Computed values

HT-clinoenstatite magnesium metasilicate; Boltzmann equation in r2SCAN; fraction of the phonon thermal conductivity carried by interband tunneling at 300 K (r2SCAN BTE): 7.44 %; lattice thermal conductivity anisotropy ratio κ_max/κ_min at 300 K (BTE, r2SCAN): 1.93; r2SCAN phonon thermal conductivity κph in the direction of poorest heat conduction at 300 K: 6.26 W/m-K; mean relative phonon linewidth at 300 K (BTE, r2SCAN): 1.50 %; BTE-calculated mean phonon thermal conductivity κph at 300 K using the r²SCAN functional: 8.42 W/m-K; vs observed: MgSiO3 (enstatite, Pbca): thermal conductivity 4.5 W/(m K) (298 K, average of literature measurements, mostly 20-35 C)
Na₆MgCl₈ Suzuki phase; Boltzmann equation in r2SCAN; fraction of the phonon thermal conductivity carried by interband tunneling at 300 K (r2SCAN BTE): 25.64 %; lattice thermal conductivity anisotropy ratio κ_max/κ_min at 300 K (BTE, r2SCAN): 1.00; r2SCAN BTE phonon thermal conductivity κph in the direction of poorest heat conduction at 300 K: 1.62 W/m-K; mean relative phonon linewidth at 300 K (BTE, r2SCAN): 4.03 %; average lattice thermal conductivity at 300 K (r2SCAN): 1.6 W/m-K
AgCd2InSe4 in I-42m; Boltzmann equation in r2SCAN+rVV10; fraction of the phonon thermal conductivity carried by interband tunneling at 300 K (r2SCAN BTE): 8.09 %; ratio of the largest to the smallest principal lattice thermal conductivity at 300 K in r2SCAN with van der Waals interactions: 1.09; minimum over directions of the lattice thermal conductivity (LTC) at 300 K using r²SCAN with a dispersion correction: 1.38 W/m-K; mode-averaged phonon linewidth normalized by frequency at 300 K in r2SCAN with van der Waals corrections: 3.7 %; BTE-calculated mean phonon thermal conductivity κph at 300 K using the r²SCAN functional: 1.42 W/m-K
Cu₂ZnSiTeS₃ in #8; Boltzmann equation in r2SCAN; fraction of the phonon thermal conductivity carried by interband tunneling at 300 K (r2SCAN BTE): 1.70 %; lattice thermal conductivity anisotropy ratio κ_max/κ_min at 300 K (BTE, r2SCAN): 1.28; r2SCAN BTE phonon thermal conductivity κph in the direction of poorest heat conduction at 300 K: 5.10 W/m-K; mean relative phonon linewidth at 300 K (BTE, r2SCAN): 2.92 %; average lattice thermal conductivity at 300 K (r2SCAN): 5.68 W/m-K
Gd5Y3O12 in I212121; Boltzmann equation in r2SCAN; fraction of the phonon thermal conductivity carried by interband tunneling at 300 K (r2SCAN BTE): 5.79 %; mean relative phonon linewidth at 300 K (BTE, r2SCAN): 1.48 %
HgCd₄Se₅ in #160; Boltzmann equation in r2SCAN+rVV10; fraction of the phonon thermal conductivity carried by interband tunneling at 300 K (r2SCAN BTE): 9.33 %; lattice thermal conductivity anisotropy ratio κ_max/κ_min at 300 K (BTE, r2SCAN): 1.81; r2SCAN BTE phonon thermal conductivity κph in the direction of poorest heat conduction at 300 K: 0.80 W/m-K; mean relative phonon linewidth at 300 K (BTE, r2SCAN): 5.02 %; BTE-calculated mean phonon thermal conductivity κph at 300 K using the r²SCAN functional: 1.23 W/m-K
SrBi₂Se₄ in #166; Boltzmann equation in r2SCAN+rVV10; fraction of the phonon thermal conductivity carried by interband tunneling at 300 K (r2SCAN BTE): 8.80 %; lattice thermal conductivity anisotropy ratio κ_max/κ_min at 300 K (BTE, r2SCAN): 3.38; r2SCAN BTE phonon thermal conductivity κph in the direction of poorest heat conduction at 300 K: 0.84 W/m-K; mean relative phonon linewidth at 300 K (BTE, r2SCAN): 2.69 %; BTE-calculated mean phonon thermal conductivity κph at 300 K using the r²SCAN functional: 2.18 W/m-K
MgHgZn₂Se₄ in #121; Boltzmann equation in r2SCAN+rVV10; fraction of the phonon thermal conductivity carried by interband tunneling at 300 K (r2SCAN BTE): 4.36 %; ratio of the largest to the smallest principal lattice thermal conductivity at 300 K in r2SCAN with van der Waals interactions: 1.29; minimum over directions of the lattice thermal conductivity (LTC) at 300 K using r²SCAN with a dispersion correction: 2.04 W/m-K; mode-averaged phonon linewidth normalized by frequency at 300 K in r2SCAN with van der Waals corrections: 2.3 %; BTE-calculated mean phonon thermal conductivity κph at 300 K using the r²SCAN functional: 2.43 W/m-K
Li2CuSb in F-43m; Boltzmann equation in r2SCAN+rVV10; fraction of the phonon thermal conductivity carried by interband tunneling at 300 K (r2SCAN BTE): 5.09 %; lattice thermal conductivity anisotropy ratio κ_max/κ_min at 300 K (BTE, r2SCAN): 1.00; r2SCAN BTE phonon thermal conductivity κph in the direction of poorest heat conduction at 300 K: 4.44 W/m-K; mean relative phonon linewidth at 300 K (BTE, r2SCAN): 2.76 %; BTE-calculated mean phonon thermal conductivity κph at 300 K using the r²SCAN functional: 4.44 W/m-K
Nb3N2 in R-3c; Boltzmann equation in r2SCAN; fraction of the phonon thermal conductivity carried by interband tunneling at 300 K (r2SCAN BTE): 0.19 %; mean relative phonon linewidth at 300 K (BTE, r2SCAN): 0.15 %
BaGa₂As₂ in #14; Boltzmann equation in r2SCAN; fraction of the phonon thermal conductivity carried by interband tunneling at 300 K (r2SCAN BTE): 6.84 %; lattice thermal conductivity anisotropy κ_max/κ_min at 300 K (r2SCAN): 1.45; r2SCAN phonon thermal conductivity κph in the direction of poorest heat conduction at 300 K: 1.76 W/m-K; r2SCAN average phonon linewidth-to-frequency ratio at 300 K: 1.5 %; BTE-calculated mean phonon thermal conductivity κph at 300 K using the r²SCAN functional: 2.12 W/m-K
UTiNb₂O₁₀ in #70; Boltzmann equation in r2SCAN; fraction of the phonon thermal conductivity carried by interband tunneling at 300 K (r2SCAN BTE): 33.00 %; lattice thermal conductivity anisotropy ratio κ_max/κ_min at 300 K (BTE, r2SCAN): 1.52; r2SCAN BTE phonon thermal conductivity κph in the direction of poorest heat conduction at 300 K: 2.09 W/m-K; mean relative phonon linewidth at 300 K (BTE, r2SCAN): 4.30 %; average lattice thermal conductivity at 300 K (r2SCAN): 2.71 W/m-K
CdZn₄Se₄S in #44; Boltzmann equation in r2SCAN; fraction of the phonon thermal conductivity carried by interband tunneling at 300 K (r2SCAN BTE): 2.00 %; lattice thermal conductivity anisotropy ratio κ_max/κ_min at 300 K (BTE, r2SCAN): 1.34; r2SCAN BTE phonon thermal conductivity κph in the direction of poorest heat conduction at 300 K: 8.23 W/m-K; r2SCAN average phonon linewidth-to-frequency ratio at 300 K: 1.2 %; BTE-calculated mean phonon thermal conductivity κph at 300 K using the r²SCAN functional: 9.54 W/m-K
aluminum orthotantalate in #12; Boltzmann equation in r2SCAN; fraction of the phonon thermal conductivity carried by interband tunneling at 300 K (r2SCAN BTE): 1.72 %; lattice thermal conductivity anisotropy ratio κ_max/κ_min at 300 K (BTE, r2SCAN): 1.53; r2SCAN BTE phonon thermal conductivity κph in the direction of poorest heat conduction at 300 K: 14.99 W/m-K; mean relative phonon linewidth at 300 K (BTE, r2SCAN): 1.34 %; average lattice thermal conductivity at 300 K (r2SCAN): 17.8 W/m-K; vs observed: thermal conductivity 3.9 W/(m K) (polycrystal, 94.5% dense, 298 K, laser flash with DSC heat capacity)
MgCdTe2 in P-4m2; Boltzmann equation in r2SCAN; fraction of the phonon thermal conductivity carried by interband tunneling at 300 K (r2SCAN BTE): 0.72 %; lattice thermal conductivity anisotropy ratio κ_max/κ_min at 300 K (BTE, r2SCAN): 1.16; r2SCAN BTE phonon thermal conductivity κph in the direction of poorest heat conduction at 300 K: 5.38 W/m-K; mean relative phonon linewidth at 300 K (BTE, r2SCAN): 1.18 %; average lattice thermal conductivity at 300 K (r2SCAN): 5.9 W/m-K
sulvanite copper niobium selenide; Boltzmann equation in r2SCAN+rVV10; fraction of the phonon thermal conductivity carried by interband tunneling at 300 K (r2SCAN BTE): 1.33 %; lattice thermal conductivity anisotropy ratio κ_max/κ_min at 300 K (BTE, r2SCAN): 1.00; r2SCAN BTE phonon thermal conductivity κph in the direction of poorest heat conduction at 300 K: 6.07 W/m-K; mean relative phonon linewidth at 300 K (BTE, r2SCAN): 1.47 %; BTE-calculated mean phonon thermal conductivity κph at 300 K using the r²SCAN functional: 6.07 W/m-K
tricalcium tellurate in #148; Boltzmann equation in r2SCAN; fraction of the phonon thermal conductivity carried by interband tunneling at 300 K (r2SCAN BTE): 4.16 %; lattice thermal conductivity anisotropy ratio κ_max/κ_min at 300 K (BTE, r2SCAN): 1.08; r2SCAN BTE phonon thermal conductivity κph in the direction of poorest heat conduction at 300 K: 8.47 W/m-K; r2SCAN average phonon linewidth-to-frequency ratio at 300 K: 1.4 %; average lattice thermal conductivity at 300 K (r2SCAN): 8.93 W/m-K
HoMoN2 in Pnma; Boltzmann equation in r2SCAN; fraction of the phonon thermal conductivity carried by interband tunneling at 300 K (r2SCAN BTE): 0.75 %; r2SCAN average phonon linewidth-to-frequency ratio at 300 K: 0.6 %
CsDyS₂ in #194; Boltzmann equation in r2SCAN; fraction of the phonon thermal conductivity carried by interband tunneling at 300 K (r2SCAN BTE): 2.00 %; lattice thermal conductivity anisotropy ratio κ_max/κ_min at 300 K (BTE, r2SCAN): 1.92; r2SCAN BTE phonon thermal conductivity κph in the direction of poorest heat conduction at 300 K: 2.26 W/m-K; mean relative phonon linewidth at 300 K (BTE, r2SCAN): 1.80 %; average lattice thermal conductivity at 300 K (r2SCAN): 3.66 W/m-K
Na4Ca2MgSi2N6 in C2/m; Boltzmann equation in r2SCAN; fraction of the phonon thermal conductivity carried by interband tunneling at 300 K (r2SCAN BTE): 12.00 %; lattice thermal conductivity anisotropy ratio κ_max/κ_min at 300 K (BTE, r2SCAN): 2.22; r2SCAN BTE phonon thermal conductivity κph in the direction of poorest heat conduction at 300 K: 3.95 W/m-K; r2SCAN average phonon linewidth-to-frequency ratio at 300 K: 2.8 %; average lattice thermal conductivity at 300 K (r2SCAN): 5.58 W/m-K
LaBi₃Te₆ in #11; Boltzmann equation in r2SCAN+rVV10; fraction of the phonon thermal conductivity carried by interband tunneling at 300 K (r2SCAN BTE): 16.16 %; lattice thermal conductivity anisotropy ratio κ_max/κ_min at 300 K (BTE, r2SCAN): 2.80; r2SCAN BTE phonon thermal conductivity κph in the direction of poorest heat conduction at 300 K: 0.44 W/m-K; mean relative phonon linewidth at 300 K (BTE, r2SCAN): 2.53 %; BTE-calculated mean phonon thermal conductivity κph at 300 K using the r²SCAN functional: 0.78 W/m-K
SiTeS in #14; Boltzmann equation in r2SCAN+rVV10; fraction of the phonon thermal conductivity carried by interband tunneling at 300 K (r2SCAN BTE): 2.98 %; lattice thermal conductivity anisotropy ratio κ_max/κ_min at 300 K (BTE, r2SCAN): 4.15; r2SCAN BTE phonon thermal conductivity κph in the direction of poorest heat conduction at 300 K: 0.77 W/m-K; mean relative phonon linewidth at 300 K (BTE, r2SCAN): 1.29 %
In₂Ga₄O₉ in #165; Boltzmann equation in r2SCAN; fraction of the phonon thermal conductivity carried by interband tunneling at 300 K (r2SCAN BTE): 10.00 %; lattice thermal conductivity anisotropy ratio κ_max/κ_min at 300 K (BTE, r2SCAN): 1.37; r2SCAN BTE phonon thermal conductivity κph in the direction of poorest heat conduction at 300 K: 6.34 W/m-K; mean relative phonon linewidth at 300 K (BTE, r2SCAN): 2.30 %; BTE-calculated mean phonon thermal conductivity κph at 300 K using the r²SCAN functional: 7.12 W/m-K
lanthanum lutetium oxide in #62; Boltzmann equation in r2SCAN; fraction of the phonon thermal conductivity carried by interband tunneling at 300 K (r2SCAN BTE): 16.40 %; lattice thermal conductivity anisotropy ratio κ_max/κ_min at 300 K (BTE, r2SCAN): 1.04; r2SCAN BTE phonon thermal conductivity κph in the direction of poorest heat conduction at 300 K: 2.76 W/m-K; mean relative phonon linewidth at 300 K (BTE, r2SCAN): 4.08 %; average lattice thermal conductivity at 300 K (r2SCAN): 2.81 W/m-K
columbite calcium metaniobate; Boltzmann equation in r2SCAN; fraction of the phonon thermal conductivity carried by interband tunneling at 300 K (r2SCAN BTE): 14.30 %; lattice thermal conductivity anisotropy κ_max/κ_min at 300 K (r2SCAN): 1.93; r2SCAN phonon thermal conductivity κph in the direction of poorest heat conduction at 300 K: 2.98 W/m-K; r2SCAN average phonon linewidth-to-frequency ratio at 300 K: 2.0 %; BTE-calculated mean phonon thermal conductivity κph at 300 K using the r²SCAN functional: 3.96 W/m-K
MgGa₂SiN₄ in #121; Boltzmann equation in r2SCAN; fraction of the phonon thermal conductivity carried by interband tunneling at 300 K (r2SCAN BTE): 0.16 %; lattice thermal conductivity anisotropy ratio κ_max/κ_min at 300 K (BTE, r2SCAN): 1.10; r2SCAN BTE phonon thermal conductivity κph in the direction of poorest heat conduction at 300 K: 80.95 W/m-K; mean relative phonon linewidth at 300 K (BTE, r2SCAN): 0.37 %; BTE-calculated mean phonon thermal conductivity κph at 300 K using the r²SCAN functional: 86.28 W/m-K; average lattice thermal conductivity at 300 K for a grain size of 20 nm (r2SCAN): 11.36 W/m-K
dysprosium orthoarsenate in #141; Boltzmann equation in r2SCAN; fraction of the phonon thermal conductivity carried by interband tunneling at 300 K (r2SCAN BTE): 3.00 %; lattice thermal conductivity anisotropy ratio κ_max/κ_min at 300 K (BTE, r2SCAN): 1.28; r2SCAN BTE phonon thermal conductivity κph in the direction of poorest heat conduction at 300 K: 10.14 W/m-K; mean relative phonon linewidth at 300 K (BTE, r2SCAN): 1.30 %; average lattice thermal conductivity at 300 K (r2SCAN): 11.08 W/m-K
alpha-lithium metagallate in #166; Boltzmann equation in r2SCAN; fraction of the phonon thermal conductivity carried by interband tunneling at 300 K (r2SCAN BTE): 3.62 %; lattice thermal conductivity anisotropy ratio κ_max/κ_min at 300 K (BTE, r2SCAN): 2.14; r2SCAN BTE phonon thermal conductivity κph in the direction of poorest heat conduction at 300 K: 6.17 W/m-K; mean relative phonon linewidth at 300 K (BTE, r2SCAN): 3.47 %; BTE-calculated mean phonon thermal conductivity κph at 300 K using the r²SCAN functional: 10.86 W/m-K; average lattice thermal conductivity at 300 K for a grain size of 20 nm (r2SCAN): 5.69 W/m-K; vs observed: LiGaO2 (Pna21): thermal conductivity 17 W/(m K) (single crystal, 295 K, 3-omega)
CuMnGaS₃ in #8; Boltzmann equation in r2SCAN; fraction of the phonon thermal conductivity carried by interband tunneling at 300 K (r2SCAN BTE): 2.00 %; mean relative phonon linewidth at 300 K (BTE, r2SCAN): 2.50 %
MgCdPo₂ in #160; Boltzmann equation in r2SCAN+rVV10; fraction of the phonon thermal conductivity carried by interband tunneling at 300 K (r2SCAN BTE): 1.89 %; lattice thermal conductivity anisotropy ratio κ_max/κ_min at 300 K (BTE, r2SCAN): 1.01; r2SCAN BTE phonon thermal conductivity κph in the direction of poorest heat conduction at 300 K: 2.67 W/m-K; mean relative phonon linewidth at 300 K (BTE, r2SCAN): 2.53 %; direction-averaged lattice thermal conductivity κL at 300 K from dispersion-corrected r2SCAN: 2.7 W/m-K
CuPt-ordered GaAlAs₂; Boltzmann equation in r2SCAN+rVV10; fraction of the phonon thermal conductivity carried by interband tunneling at 300 K (r2SCAN BTE): 0.16 %; lattice thermal conductivity anisotropy ratio κ_max/κ_min at 300 K (BTE, r2SCAN): 1.17; r2SCAN BTE phonon thermal conductivity κph in the direction of poorest heat conduction at 300 K: 39.67 W/m-K; mean relative phonon linewidth at 300 K (BTE, r2SCAN): 0.33 %; BTE-calculated mean phonon thermal conductivity κph at 300 K using the r²SCAN functional: 44.06 W/m-K; vs observed: Al0.5Ga0.5As (alloy, F-43m): thermal conductivity 11 W/(m K) (alloy)
CuIn₃Se₅ in #1; Boltzmann equation in r2SCAN; fraction of the phonon thermal conductivity carried by interband tunneling at 300 K (r2SCAN BTE): 2.78 %; lattice thermal conductivity anisotropy ratio κ_max/κ_min at 300 K (BTE, r2SCAN): 1.30; r2SCAN phonon thermal conductivity κph in the direction of poorest heat conduction at 300 K: 2.67 W/m-K; mean relative phonon linewidth at 300 K (BTE, r2SCAN): 2.15 %; BTE-calculated mean phonon thermal conductivity κph at 300 K using the r²SCAN functional: 3.11 W/m-K